Calculated properties

Q: What does PET-MAD-S 1.6 (machine-learned potential) give for PtS (space group P42/mmc) (+0.75% biaxial strain in the (001) plane)?
A: The lowest optical-branch frequency at the BZ center (negative for an imaginary mode) is 107.0 cm-1.

Task: estimate the PET-OMat-S (machine-learned potential) result for BaSrMo2O6 (space group P4/mmm, No. 123).
Answer: lowest optical-branch frequency at the BZ center (negative for an imaginary mode) -93.20 cm-1

Task: estimate the GGA-PBE result for zinc silicon nitride (space group R3m, No. 160) ((0001) in-plane biaxial strain of +0.8%).
Answer: lowest optical-branch frequency at the BZ center (negative for an imaginary mode) 165.4 cm-1

Q: What does RPBE give for tin dioxide (space group P42/mnm, No. 136) (at the lattice parameters of RuO2)?
A: The lowest optical-branch frequency at the BZ center (negative for an imaginary mode) is -190.2 cm-1.

Q: What does PET-OMAD-S (machine-learned potential) give for YAg2 (space group I4/mmm, No. 139) (at the lattice parameters of ScAg2)?
A: The lowest optical-branch frequency at the BZ center (negative for an imaginary mode) is 148.4 cm-1.

Task: estimate the PET-MAD-S 1.6 (machine-learned potential) result for HfWSe5 (space group I4mm, No. 107).
Answer: lowest optical-branch frequency at the BZ center (negative for an imaginary mode) -44.90 cm-1

Task: estimate the GGA-PBE result for a two-dimensional crystal of vanadium ditelluride.
Answer: lowest optical-branch frequency at the BZ center (negative for an imaginary mode) 97.32 cm-1

Q: What does PET-OMat-S (machine-learned potential) give for ThGa2 (space group P6/mmm) (+1.5% biaxial strain in the (0001) plane)?
A: The lowest optical-branch frequency at the BZ center (negative for an imaginary mode) is 27.91 cm-1.

Task: estimate the GGA-PBEsol result for PZT 50/50 (space group P4mm, No. 99).
Answer: lowest optical-branch frequency at the BZ center (negative for an imaginary mode) -32.50 cm-1, direction-averaged optical dielectric constant 6.732, mean long-wavelength refractive index 2.595 and Δn (ne − no) -0.081
In the lab, PbZr0.5Ti0.5O3 (alloy, P4mm) shows a refractive index of 2.54 (film, ellipsometry at 633 nm). In the lab, PbZr0.5Ti0.5O3 (perovskite, P4mm) shows an electronic permittivity of 5.64 (film, spectroscopic ellipsometry).

Task: estimate the PW91 result for RuNbO4 (space group Cmmm, No. 65).
Answer: lowest optical-branch frequency at the BZ center (negative for an imaginary mode) -144.6 cm-1

Task: estimate the SevenNet-l3i5 (machine-learned potential) result for Hf3NbO8 (space group Amm2, No. 38).
Answer: lowest optical-branch frequency at the BZ center (negative for an imaginary mode) 61.86 cm-1

Q: What does GFN1-xTB (tight binding) give for Ge3Si (space group R-3m) (+0.5% biaxial strain in the (0001) plane)?
A: The lowest optical-branch frequency at the BZ center (negative for an imaginary mode) is 46.04 cm-1.

Task: estimate the r²SCAN result for lithium nitride hydride (space group I41/a, No. 88).
Answer: lowest optical-branch frequency at the BZ center (negative for an imaginary mode) 172.7 cm-1, direction-averaged optical dielectric constant 4.598, mean long-wavelength refractive index 2.144 and Δn (ne − no) -0.134

Task: estimate the GGA-PBE result for InGa3O6 (space group R3) (+1.2% uniaxial strain along [0001]).
Answer: lowest optical-branch frequency at the BZ center (negative for an imaginary mode) 128.8 cm-1

Q: What does PET-OMAD-S (machine-learned potential) give for Hg2SSe (space group P-4m2, No. 115) (at the lattice parameters of Cd2SSe)?
A: The lowest optical-branch frequency at the BZ center (negative for an imaginary mode) is 10.98 cm-1.

Task: estimate the PET-OMat-S (machine-learned potential) result for PbCdSSe (space group R3m, No. 160).
Answer: lowest optical-branch frequency at the BZ center (negative for an imaginary mode) 25.62 cm-1